At the PBE level, KTaO3 (R-3) shows a cell volume per atom of 15.7 A^3/atom. Measurements on KTaO3 (Pm-3m) find a volume of 12.69 Å³/atom (298 K, diffraction).